Simulation summary

Compound	Symmetry	Case	Functional	Remark	Mean atomic volume [Å3/atom]	experimental value
Au8Pt3	C2/m	-	SevenNet-0 (machine-learned potential)	-	17.4	-
ordered Mg0.5Zn0.5O	C2/m	under 16 GPa	r2SCAN	-	8.8	-
plumbic oxide	Pnma	under biaxial strain of -0.75% in the (010) plane	PBEsol	-	13.3	unstrained PbO2 (P42/mnm): volume 13.87 Å³/atom (diffraction)
Nb2TiTa2C5	R3m	at 2 GPa	PET-MAD-S 1.6 (machine-learned potential)	-	10.9	-
Al6CuRu2	C2/c	uniaxial strain ε = -1.5% along [010]	PBEsol	-	16.3	-
AlY4S3	I4/mmm	-	HSE06	-	22.5	-
spinel Ti2ZnO4	-	-	PBEsol	-	10.7	-
NiCu	P3m1	at 8 GPa	LDA	-	10.1	-
SbAl4PAs4	Imm2	at 6 GPa	PET-OMAD-S (machine-learned potential)	-	22.2	-
stannite-type CdCu2GeTe4	-	-	LDA	-	27.2	-
Cu3CoPt4O8	R-3m	-	CHGNet 0.3.0 (machine-learned potential)	-	11.3	-
B2 cobalt monoaluminide	-	-	SevenNet-0 (machine-learned potential)	-	11.6	-
VBaAs2O8	C2/m	under biaxial strain of +0.5% in the (001) plane	PBEsol	-	14.5	unstrained VBaAs2O8 (P21/c): volume 13.99 Å³/atom (diffraction)
Pb3Mg2S3Se2	Imm2	under 8 GPa	MACE-MPA-0 (machine-learned potential)	-	22.0	-
AlMoV2	P42/mmc	uniaxial strain ε = -1.5% along [110]	r2SCAN	-	14.2	-
Ni3Co	I4/mmm	-	LDA	-	10.0	-
B5P2As2Sb	R3m	-	r2SCAN	-	13.7	-
Heusler TiPd2Al	Fm-3m	-	r2SCAN	-	15.0	-
PdRh2Sr2	Immm	-	PET-OMat-S (machine-learned potential)	-	23.3	-
IrMnSrAs2	F222	uniaxial strain ε = -0.8% along [001]	PBEsol	-	19.2	-
Al3Ga2Sc3As8	Cmm2	-	PBEsol	-	24.7	-
NbNaS2	P-6m2	under biaxial strain of -3% in the (0001) plane	r2SCAN+D3(BJ)	-	16.8	unstrained NbNaS2 (P63/mmc): volume 17.81 Å³/atom (diffraction)
NbSrNO2	P4mm	-	MS2	-	14.1	-
strontium hexafluoroplumbate(IV)	R-3	-	PBEsol	-	20.8	SrPbF6 (P42/mmc): volume 15.20 Å³/atom (diffraction)
diindium trisulfide	Cc	uniaxial strain ε = -1.5% along [010]	PBEsol	-	25.4	unstrained In2S3 (R-3c): volume 21.83 Å³/atom (diffraction)
Au7In2Ga2	C2/m	at 15 GPa	HSE06	-	17.0	-
ordered Sn1.5Si1.5Pb	P3m1	under 4 GPa	MS-B86bl	-	28.7	-
SnAu6Ti	C2/m	under biaxial strain of +2.25% in the (001) plane	PBEsol	-	17.7	-
C6H8O2	C2/c	under 2 GPa	r2SCAN+D3(BJ)	-	7.8	C6H8O2 (C2/c) at ambient pressure: volume 9.31 Å³/atom (150 K, diffraction)
Sc2ZnAl	P4/mmm	-	r2SCAN+D3(BJ)-ATM+SOC	-	18.6	-
AgBaAsS4	I-4	-	HSE06	-	31.1	-
AuSc2Si3	P-6m2	-	r2SCAN	doubtful: it relaxed to a cell whose proportions differ from the given one's by over 8%	17.7	-